DFT results

Task: estimate the PBE result for CsAgF3 (I4/mcm) (biaxial ε_∥ = -2.4%, (100) plane).
Answer: mean atomic volume 18.5 Å³ per atom
As measured, unstrained CsAgF3 (I4/mcm) has a volume of 17.94 Å³/atom (diffraction).

Q: What does PBE give for HfZrNbN3 (P3m1)?
A: The ΔE_f is -1.51 eV atom⁻¹.

Q: What does AM05 give for ordered HgS0.5Te0.5 (P6_3mc)?
A: The theoretical band gap is 0.00 eV.

Q: What does PBE give for WMoCu3Al3 (Pmm2)?
A: The length of lattice vector a is 3.700 Å, the b-axis length is 3.702 Å, the unit cell dimension c is 8.228 Å, the crystallographic density D_x is 8.124 g/cm3, the avg. NN distance r_NN is 2.617 Å and the minimum first-shell distance around Al is 2.617 Å.

Q: What does PBE give for Ta2S5 (Cmmm) (remark: without LO-TO splitting)?
A: The highest-frequency Γ mode without LO–TO splitting is 407 cm-1.

Q: What does SevenNet-0 (machine-learned potential) give for Fe2SeTe (Pmmn) (-0.8% uniaxial strain along [001]) (remark: doubtful: it relaxed to a cell whose proportions differ from the given one's by over 8%)?
A: The strain energy is 0.114 meV/atom and the uniaxial stress (tension positive) is -0.266 GPa.

Q: What does PBEsol+D3 give for Zn2Al3 (C2/m)?
A: The D(E) averaged from about 0.2 eV below to about 0.2 eV above E_F is 0.355 states/eV per atom.

Task: estimate the r2SCAN result for CoPt2NiSi2 (R3m).
Answer: length of lattice vector a 3.808 Å, unit cell dimension c 19.60 Å, crystallographic density D_x 11.42 g/cm3, avg. NN distance r_NN 2.287 Å, minimum first-shell distance around Co 2.234 Å and maximum distance from Co to its first-shell neighbors 2.314 Å

Task: estimate the PBEsol result for TiMoC2 (R-3m) (pressure: 9 GPa).
Answer: D(E) averaged from about 0.2 eV below to about 0.2 eV above E_F 0.320 states/eV per atom and average electron speed at the Fermi level 5.442 10⁵ m/s

Q: What does revPBE give for InGaAlP3 (Imm2)?
A: The mean atomic volume is 23.1 Å³ per atom.

Q: What does SevenNet-0 (machine-learned potential) give for Mn2FeNi9 (P4/mmm) (remark: without LO-TO splitting)?
A: The highest-frequency Γ mode without LO–TO splitting is 290 cm-1.

Q: What does LDA give for YVZr2 (P3m1) (remark: doubtful: it includes the strain energy of another functional's geometry)?
A: The ΔE_f is 0.35 eV atom⁻¹.